Calculated properties

| formula | space group | system | method | remark | result | expt. |
|---|---|---|---|---|---|---|
| NiMnSe2 | No. 33 | - | r2SCAN meta-GGA | - | largest atomic moment 4.17 μB; magnetisation 0.39 T; lead of parallel spins over the best other order 48.5 meV per magnetic atom | - |
| Mn2MoCl7 | No. 5 | - | r²SCAN+rVV10 | - | energy of formation -1.48 eV/atom | - |
| LiMn2O4 | No. 6 | - | r²SCAN+U | the magnetic order is undecided | largest atomic moment 3.34 μB; magnetisation 1.20 T; lead of parallel spins over the best other order 1 meV per magnetic atom | - |
| KV2S4 | No. 10 | - | r²SCAN+rVV10 | the magnetic order is undecided | largest atomic moment 1.43 μB; magnetisation 0.23 T; size of the spin polarisation at Fermi level 100 %; lead of parallel spins over the best other order 0.4 meV per magnetic atom | - |
| fluorite-type BaF2 | - | - | r2SCAN meta-GGA | - | volume 19.8 Å³/atom | volume = 19.86 Å³/atom (diffraction) |
| Cs3AuSe2 | No. 167 | - | HSE06 hybrid DFT | - | computed least direct gap 2.77 eV; density 4.60 g/cm³; energy above competing phases -59 meV/atom | - |
| Ni2SiAs | No. 11 | - | DFT (PBE) | - | volume 13.4 Å³/atom | - |
| KCuSe | No. 194 | - | r²SCAN+rVV10 | - | bulk modulus 43 GPa | - |
| Pb2ReO4F3 | No. 9 | - | r²SCAN+rVV10 | - | energy of formation -2.10 eV/atom | - |
| wolframite-type MgMoO4 | P2/c | - | r2SCAN meta-GGA | - | volume 10.9 Å³/atom | MgMoO4 (C2/m): volume = 13.23 Å³/atom (293 K, diffraction) |
| A-site-ordered perovskite CaCu3Fe4O12 | No. 204 | - | r2SCAN meta-GGA | - | largest atomic moment 3.14 μB; magnetisation 0.80 T; size of the spin polarisation at Fermi level 69 % | - |
| CsInP2O7 | P312 | - | r2SCAN meta-GGA | - | net moment 0.00 μB/atom | - |
| ScBe3B2 | No. 191 | - | r2SCAN meta-GGA | - | energy of formation -0.09 eV/atom | - |
| HfZr2I6 | No. 11 | - | r²SCAN+rVV10 | - | energy of formation -0.97 eV/atom | - |
| LiTlMoO4 | No. 173 | - | r2SCAN meta-GGA | - | volume 17.9 Å³/atom | - |
| EuGaBS4 | Ama2 | - | r²SCAN+U, with Eu²⁺ and U = 5 eV | - | position of the lowest empty 4f level by r2SCAN+U 10.8 eV; position of the highest filled 4f level by r2SCAN+U 0.3 eV | - |
| CsKS3 | No. 36 | start: r²SCAN | GW (G0W0 from r²SCAN) | - | computed band gap 3.49 eV | - |
| Sr2FeRuO6 | No. 225 | - | r²SCAN+U | - | volume 12.1 Å³/atom | - |
| K2LiScP2 | Ibam | - | HSEsol | - | computed band gap 1.97 eV | - |
| Mn2NiAuAs2 | No. 115 | - | r2SCAN meta-GGA | - | density 8.30 g/cm³; cohesive energy 3.67 eV/atom; states at Fermi level 0.173 per eV per atom | - |
| TiWB2 | No. 109 | - | r2SCAN meta-GGA | - | net moment 0.00 μB/atom | - |
| PbSiO3 | No. 14 | - | r2SCAN meta-GGA | - | net moment 0.00 μB/atom | - |
| NaCaBi | No. 216 | - | r2SCAN meta-GGA | - | density 4.31 g/cm³; energy above competing phases 12 meV/atom; cohesive energy 2.64 eV/atom | - |
| Hf3Ta2N4 | No. 194 | - | r2SCAN meta-GGA | - | density 14.42 g/cm³; energy above competing phases 59 meV/atom; cohesive energy 7.58 eV/atom; states at Fermi level 0.21 per eV per atom | - |